| crystal | space group | case | measured | theory | remark | result |
|---|---|---|---|---|---|---|
| In2Ga3AsN4 | P1 | Sn substituting for Ga (site 1 of 3), 1 in 9 | - | DFT (LDA) | doubtful: it includes the strain energy of another functional's geometry | substitution energy 1.72 eV |
| InAl2P2As(100) slab | Imm2, #44 | 6.0 Å thick layer | - | DFT-PBE | doubtful: it includes the strain energy of another functional's geometry | surface energy γ 0.77 J m⁻² |
| InAl2PAs2 | Imm2 | - | - | DFT-PBE | - | volume 24.4 Å3/atom |
| Ga2Cu | - | slab cut parallel to the (110) plane, ca. 10 Å thick, outermost gallium exchanged for platinum | - | DFT (LDA) | - | density of electronic states g(E) within roughly 0.2 eV on either side of the Fermi level 0.472 states/eV per atom |
| TiMoGeSi3 | C2 | (100) surface, 8.3 Å film | - | DFT-PBEsol | - | mean nearest-neighbour distance 2.516 angstrom; film thickness (nucleus to nucleus) 6.568 angstrom; shortest nearest-neighbor distance 2.457 angstrom |
| Pb2SSe | P4/mmm, #123 | - | - | revPBE | doubtful: it includes the strain energy of another functional's geometry | E_f -0.58 eV per atom |
| K4I3Cl | Im-3m, #229 | - | - | DFT-PBEsol | - | volume 35.3 Å3/atom |
| InGaO3 | R3c, #161 | - | - | DFT (r2SCAN) | - | compression modulus 186 GPa |
| MgCdIn4O8 | F-43m, #216 | - | - | SevenNet-l3i5 (machine-learned potential) | - | Hill shear modulus 49.34 GPa; modulus of elasticity (Hill average) 131.9 GPa; elastic stiffness c11 181.8 GPa; elastic stiffness c12 110.8 GPa; elastic stiffness c44 61.53 GPa |
| BiSb3S2Te4(010) slab | Cm, #8 | 8.3 Å thick layer | - | HSE03 | - | ionisation energy 5.23 eV |
| Zn2SnGeO6 | R3, #146 | - | - | DFT-PBE | - | energy relative to the composition-weighted average of ZnGeO3 and ZnSnO3 in their R-3 forms 10.05 meV per atom; directionally averaged hole effective mass (harmonic mean) 2.296 mₑ |
| Sn4SeS7 | P3m1, #156 | atomically thin sheet, 2L | - | HSE06@PBE | - | calculated min. direct gap 2.097 eV |
| Ga2AlP3(11-20) slab | P3m1, #156 | 3.9 Å thick layer | - | HSE06@PBE | - | ionisation energy 6.19 eV |
| NbSiC2(11-20) slab | P63mc, #186 | 6.4 Å thick layer | - | DFT-PBE | - | calculated min. direct gap 0.599 eV |
| Ge3SSeTe | P3m1 | (11-20) surface, 7.9 Å film | - | hybrid DFT (HSE06) | - | ionisation energy 4.99 eV |
| AlCu2GaO4 | P-3m1, #164 | neutral Al vacancy, periodic cell with 32 atoms | - | DFT-PBEsol | - | total spin magnetic moment of the cell 3 Bohr magnetons; maximum local spin moment 0.236 Bohr magnetons |
| MgInAlO4(11-20) slab | R3m, #160 | 6.6 Å thick layer | - | DFT-PBEsol | - | ionisation energy 5.91 eV |
| WMoS4 | Pm, #6 | atomically thin sheet, 3L | WMoS4 (alloy, P63/mmc): band gap 2.2 eV (1 layer, 300 K, scanning tunnelling spectroscopy) | HSE06@PBE | - | calculated energy band gap 1.55 eV |
| TiVO4(100) slab | I-4m2, #119 | 5.7 Å thick layer | - | DFT-PBE | - | surface energy γ 0.49 J m⁻² |
| ScNbB2(100) slab | Pmn21, #31 | 9.5 Å thick layer | - | DFT-PBE | - | density of electronic states g(E) within roughly 0.2 eV on either side of the Fermi level 0.584 states/eV per atom |
| PdNiSi2(100) slab | P21, #4 | 13.4 Å thick layer | - | DFT-PBEsol | - | mean nearest-neighbour distance 2.358 angstrom; film thickness (nucleus to nucleus) 12.53 angstrom; shortest nearest-neighbor distance 2.304 angstrom |
| Zn5Se4Te(100) slab | I-4m2, #119 | 4.1 Å thick layer | - | DFT (LDA) | - | EA 3.34 eV |
| Cd3Hg3Se2Te4 | P1 | Al substituting for Hg (site 1 of 3), 1 in 6 | - | DFT (r2SCAN) | - | lattice parameter a 4.562 angstrom; lattice constant b 7.827 angstrom; unit-cell edge length c 12.01 angstrom; average bond length at the dopant site (4 nearest neighbors) 2.663 angstrom; relative variation of the volume per atom -0.191 % |
| Ca4PAsI2(010) slab | C2/m, #12 | 4.4 Å thick layer | - | HSE06@PBE | - | EA 2.25 eV |